Crystal, Symmetry, System, Theory, Computed band-gap energy [eV], experiment
TcCdNa3O6, #5, -, HSE06 hybrid DFT, 2.17, -
TaYSr2O6, #87, -, HSE06 hybrid DFT, 5.47, "TaYSr2O6 (P21/c): optical gap = 4.7 eV (at room temperature, from the onset of optical absorption)"
RbMoO3F, Cm, start: r²SCAN, GW (G₀W₀@r2SCAN), 4.06, -
HfTiB2, P21/m, -, r2SCAN meta-GGA, 0.00, -
Li3B5O9, P21, -, HSE06 hybrid DFT, 9.98, -
Cr3C, Pnma, -, r2SCAN meta-GGA, 0.00, -
GaHgAgTe3, #20, -, HSE06+D3, 0.91, -
Hg5Mg4Ba, #166, -, r2SCAN+rVV10, 0.00, -
KPH2Se2, C2/c, -, r2SCAN+rVV10, 2.81, -
ZrLi2Rb2Te4, #132, -, HSE06 hybrid DFT, 2.26, -
YNaRb2I6, #225, -, HSE06 hybrid DFT, 4.13, -
Ba2YCl7, P21/c, -, r2SCAN+rVV10, 5.20, -
triclinic CaGe2O5, -, -, HSE06 hybrid DFT, 4.63, -
cubic Li2S, -, -, HSE06 hybrid DFT, 4.33, -
La3InS6, Pnn2, -, HSE06 hybrid DFT, 1.82, -
Sn3Cd3La2O12, #2, start: r²SCAN, GW (G₀W₀@r2SCAN), 3.01, -